MgZn2O3 (P3m1), -2.4% biaxial strain in the (0001) plane; DFT (PBEsol); lattice constant a 3.176 Å; lattice constant c 15.90 Å; density 4.854 g/cm³; mean distance to the nearest neighbour 1.957 Å; shortest distance from O to its first shell of neighbours 1.941 Å; longest distance from O to its first shell of neighbours 1.970 Å
In3P2Sb (P3m1); r2SCAN meta-GGA; lattice constant a 4.323 Å; lattice constant c 10.65 Å; density 5.089 g/cm³; mean distance to the nearest neighbour 2.599 Å
beta-lead(IV) oxide (P4_2/mnm), uniaxial strain ε = -1% along [001]; DFT (PBE); lattice constant a 5.108 Å; lattice constant c 3.409 Å; density 8.932 g/cm³; mean distance to the nearest neighbour 2.198 Å; shortest distance from O to its first shell of neighbours 2.198 Å; longest distance from O to its first shell of neighbours 2.224 Å; vs measured: unstrained PbO2 (plattnerite, P42/mnm): a = 4.941, c = 3.374 Å, density = 9.64 g/cm³
Ti3VC2N2 (R3m); DFT (PBEsol); lattice constant a 2.981 Å; lattice constant c 29.13 Å; density 5.479 g/cm³; mean distance to the nearest neighbour 2.093 Å; shortest distance from Ti to its first shell of neighbours 2.079 Å; longest distance from Ti to its first shell of neighbours 2.134 Å
EuPt2Bi2 (P4/nmm); PBE+U; lattice constant a 4.992 Å; lattice constant c 10.56 Å
Cs3CuNiO4 (Cmcm); PBE+U; lattice constant a 6.492 Å; lattice constant b 10.33 Å; lattice constant c 11.06 Å
ordered Zr0.125Hf0.875Si (Pmmm), under 8 GPa pressure; r2SCAN meta-GGA; lattice constant a 3.814 Å; lattice constant b 7.575 Å; lattice constant c 9.105 Å; density 9.880 g/cm³; mean distance to the nearest neighbour 2.685 Å; shortest distance from Zr to its first shell of neighbours 2.697 Å
ordered Hf0.5Ti0.5O2 (P2_1), uniaxial strain ε = +2% along [001]; r2SCAN meta-GGA; lattice constant a 4.956 Å; lattice constant b 4.994 Å; lattice constant c 5.236 Å; density 7.545 g/cm³; mean distance to the nearest neighbour 1.982 Å; shortest distance from O to its first shell of neighbours 1.870 Å; vs measured: unstrained Hf0.5Ti0.5O2 (Pbcn): density = 7.21 g/cm³
In5N2P3 (Cm), -3% biaxial strain in the (11-20) plane; r2SCAN meta-GGA; lattice constant a 6.572 Å; lattice constant b 4.016 Å; lattice constant c 15.86 Å; density 5.569 g/cm³; mean distance to the nearest neighbour 2.291 Å; shortest distance from P to its first shell of neighbours 2.448 Å
HfSnSi2O8 (I-4m2); DFT (PBEsol); lattice constant a 6.541 Å; lattice constant c 6.005 Å; density 6.222 g/cm³; mean distance to the nearest neighbour 1.710 Å; shortest distance from Hf to its first shell of neighbours 2.094 Å; longest distance from Hf to its first shell of neighbours 2.241 Å
Ba2BiTaO6 (Pmm2), +1% uniaxial strain along [001]; DFT (PBE); lattice constant a 4.068 Å; lattice constant b 8.014 Å; lattice constant c 5.628 Å; density 6.885 g/cm³; mean distance to the nearest neighbour 2.138 Å; shortest distance from Bi to its first shell of neighbours 2.207 Å
NaLiB2O4 (I-4), at 6 GPa; DFT (PBE); lattice constant a 4.433 Å; lattice constant c 19.10 Å; density 3.067 g/cm³; mean distance to the nearest neighbour 1.640 Å; shortest distance from Na to its first shell of neighbours 2.152 Å; longest distance from Na to its first shell of neighbours 2.174 Å
MnGaNbO5 (C2/c); PBE+U; lattice constant a 6.412 Å; lattice constant b 9.300 Å; lattice constant c 7.488 Å; β of the conventional cell 113.2 °
Al5NP4 (Imm2), uniaxial strain ε = +1.6% along [010]; DFT (PBE); lattice constant a 3.731 Å; lattice constant b 19.16 Å; lattice constant c 5.167 Å; density 2.452 g/cm³; mean distance to the nearest neighbour 2.200 Å; shortest distance from N to its first shell of neighbours 1.938 Å
α-boron (R-3m); r2SCAN meta-GGA; lattice constant a 4.900 Å; lattice constant c 12.52 Å; density 2.483 g/cm³; mean distance to the nearest neighbour 1.720 Å; shortest distance from B to its first shell of neighbours 1.667 Å; longest distance from B to its first shell of neighbours 2.014 Å; vs measured: a = 4.908, c = 12.567 Å (α-rhombohedral, hexagonal cell); B (black): density = 2.34 g/cm³
AsNbO4 (Pmn21); PBE+D3(BJ); lattice constant a 3.933 Å; lattice constant b 7.262 Å; lattice constant c 6.237 Å; density 4.322 g/cm³; mean distance to the nearest neighbour 1.853 Å; shortest distance from O to its first shell of neighbours 1.759 Å
Ga6SbBi5 (Cm), uniaxial strain ε = -3% along [010]; DFT (PBEsol); lattice constant a 14.81 Å; lattice constant b 4.323 Å; lattice constant c 12.75 Å; density 7.148 g/cm³; mean distance to the nearest neighbour 2.695 Å; shortest distance from Bi to its first shell of neighbours 2.710 Å
Pb8S6SeTe (R-3m), -0.5% uniaxial strain along [0001]; DFT (PBE); lattice constant a 4.321 Å; lattice constant c 84.17 Å; density 7.529 g/cm³; mean distance to the nearest neighbour 3.030 Å; shortest distance from S to its first shell of neighbours 3.005 Å; longest distance from S to its first shell of neighbours 3.018 Å
YLuTa2O8 (P2), -1.2% (010) biaxial strain; r2SCAN meta-GGA; lattice constant a 5.033 Å; lattice constant b 5.512 Å; lattice constant c 5.218 Å; density 8.699 g/cm³; mean distance to the nearest neighbour 1.967 Å; shortest distance from Ta to its first shell of neighbours 1.869 Å
TiNbSi4 (F222), -1.2% (010) biaxial strain; DFT (PBE); lattice constant a 4.764 Å; lattice constant b 8.371 Å; lattice constant c 8.521 Å; density 4.947 g/cm³; mean distance to the nearest neighbour 2.521 Å; shortest distance from Si to its first shell of neighbours 2.502 Å
Na2Cr2B2O7 (P2_1/m); PBE+U; lattice constant a 4.966 Å; lattice constant b 12.89 Å; lattice constant c 5.012 Å; β of the conventional cell 111.5 °
B2 RuAl (Pm-3m); DFT (PBEsol); lattice constant a 2.976 Å; density 8.070 g/cm³; mean distance to the nearest neighbour 2.577 Å; shortest distance from Ru to its first shell of neighbours 2.577 Å; longest distance from Ru to its first shell of neighbours 2.577 Å; vs measured: a = 2.992 Å (quoted from Fleischer et al.), density = 7.87 g/cm³ (CsCl type (B2), theoretical density)
RuCoSi2 (P2_1); DFT (PBEsol); lattice constant a 4.561 Å; lattice constant b 4.560 Å; lattice constant c 4.567 Å; density 7.559 g/cm³; mean distance to the nearest neighbour 2.324 Å; β of the conventional cell 90.20 °
Ti2TaAlC2 (P6_3/mmc), -1.2% (0001) biaxial strain; DFT (PBEsol); lattice constant a 3.052 Å; lattice constant c 18.67 Å; density 7.226 g/cm³; mean distance to the nearest neighbour 2.223 Å; shortest distance from C to its first shell of neighbours 2.069 Å; longest distance from C to its first shell of neighbours 2.216 Å